{"compound": "PtCoO2", "space_group": "R-3m", "system": "+1.5% biaxial strain in the (0001) plane", "method": "DFT (PBEsol)", "electrical resistivity at 300 K [micro-ohm cm]": 4, "lab value": "unstrained PtCoO2 (delafossite 3R, R-3m): resistivity 1.8 μΩ cm (single crystal, in the basal plane, 295 K, electrical transport)"}
{"compound": "trigonal CdHgS2", "space_group": "P3m1", "system": "pressure: 6 GPa", "method": "DFT (PBEsol)", "theoretical minimum direct band gap [eV]": 0.235}
{"compound": "cubic B4As3N", "space_group": "P-43m", "method": "PET-OMAD-S (machine-learned potential)", "polycrystalline longitudinal elastic wave velocity v_l [km s⁻¹]": 8.315, "transverse acoustic velocity v_T in polycrystalline form [km s⁻¹]": 5.150, "Debye temperature derived from elastic moduli [K]": 750.0}
{"compound": "2H-SnS2", "space_group": "P-3m1", "system": "+2% biaxial strain in the (0001) plane, other dimensions held", "method": "optB86b-vdW", "directionally averaged hole effective mass (harmonic mean) [mₑ]": 0.460, "E_strained − E_unstrained [meV per atom]": 8.132, "average of the two in-plane principal stresses (tension taken as positive) [GPa]": 2.841}
{"compound": "tetragonal ScAg2", "space_group": "I4/mmm", "method": "PET-OMAD-S (machine-learned potential)", "Hill shear modulus [GPa]": 38.66, "modulus of elasticity (Hill average) [GPa]": 102.5, "elastic modulus C11 [GPa]": 118.1, "elastic modulus C12 [GPa]": 101.2, "elastic modulus C13 [GPa]": 67.48, "elastic modulus C33 [GPa]": 176.2}
{"compound": "rhombohedral B2AsSb", "space_group": "R3m", "system": "pressure: 8 GPa", "method": "DFT (PBE)", "directionally averaged hole effective mass (harmonic mean) [mₑ]": 0.236}
{"compound": "tetragonal GaAl2SbAs2", "space_group": "I-4m2", "method": "PET-OMAD-S (machine-learned potential)", "lowest ω_opt(Γ) (< 0 if imaginary) [cm⁻¹]": 66.46}
{"compound": "cubic Li3Bi", "space_group": "Fm-3m", "system": "cell parameters taken from Li3Sb", "method": "DFT (PBEsol)", "theoretical minimum direct band gap [eV]": 1.514}